DFT results

1. C2CoLu (space group Amm2): revPBE lattice parameter a 3.483 Å, lattice parameter b 4.494 Å, c-axis length 5.970 Å; vs lab value: a = 3.421, b = 4.488, c = 5.989 Å (295 K, powder X-ray diffraction, on the paper's own axes)
2. gamma(H)-Bi2MoO6: hybrid DFT (HSE06) lattice parameter a 17.368 Å, lattice parameter b 22.688 Å, c-axis length 5.655 Å, lattice parameter β 90.49 °
3. beta-CN2Sr (space group R-3m): DFT (r2SCAN) lattice parameter a 3.973 Å, c-axis length 15.095 Å; vs lab value: a = 3.973, c = 15.028 Å (293 K, diffraction)
4. cubic perovskite KNbO3: PBE0 lattice parameter a 3.981 Å; vs lab value: a = 4.02 Å (E2_1 (perovskite type))
5. B3Cd4O10Y (space group Cm): hybrid DFT (HSE06) lattice parameter a 7.925 Å, lattice parameter b 15.756 Å, c-axis length 3.495 Å
6. 9R-BaRuO3 (space group R-3m): vdW-DF3-opt2 lattice parameter a 5.725 Å, c-axis length 21.608 Å; vs lab value: a = 5.75, c = 21.6 Å (9R, ceramic)
7. aragonite CaCO3 (space group Pnma): HSE06+D3 lattice parameter a 5.675 Å, lattice parameter b 4.930 Å, c-axis length 7.888 Å; vs lab value: a = 5.742, b = 4.961, c = 7.97 Å (diffraction, on the paper's own axes)
8. FeLa4S10Sb2 (space group Pbcm): DFT-LDA lattice parameter a 14.798 Å, lattice parameter b 7.439 Å, c-axis length 12.886 Å; vs lab value: a = 15.066, b = 7.59, c = 13.341 Å (293 K, diffraction, on the paper's own axes)
9. half-Heusler HfPdSn: DFT (PBE) lattice parameter a 6.359 Å; vs lab value: a = 6.299 Å (diffraction)
10. monoclinic NaNiO2: optB88-vdW lattice parameter a 5.424 Å, lattice parameter b 2.853 Å, c-axis length 5.558 Å, lattice parameter β 111.20 °; vs lab value: a = 5.321, b = 2.844, c = 5.582 Å (powder diffraction, on the paper's own axes)
11. stephanite (Ag5S4Sb): B3LYP (remark: it relaxed far from the starting structure) lattice parameter a 7.654 Å, lattice parameter b 13.285 Å, c-axis length 10.149 Å; vs lab value: a = 7.84, b = 12.47, c = 8.54 Å (diffraction, on the paper's own axes)
12. Sr2SnS3F2 (space group Pnma): MS2 lattice parameter a 5.938 Å, lattice parameter b 19.008 Å, c-axis length 5.935 Å; vs lab value: a = 5.936, b = 18.842, c = 5.949 Å (diffraction, on the paper's own axes)
13. B4Tb (space group P4/mbm): optB86b-vdW lattice parameter a 7.103 Å, c-axis length 4.020 Å; vs lab value: a = 7.12, c = 4.042 Å (ThB4 type, single crystal, neutron diffraction)
14. rhombohedral B4C (space group R-3m): DFT-LDA lattice parameter a 5.575 Å, c-axis length 11.966 Å; vs lab value: a = 5.61, c = 12.14 Å (hR15)
15. spinel Cr2NiO4 (space group Fd-3m): vdW-DF-cx lattice parameter a 8.224 Å; vs lab value: a = 8.3 Å (spinel)
16. chalcopyrite AlCuS2: hybrid DFT (HSE06) lattice parameter a 5.338 Å, c-axis length 10.482 Å; vs lab value: a = 5.336, c = 10.444 Å (chalcopyrite)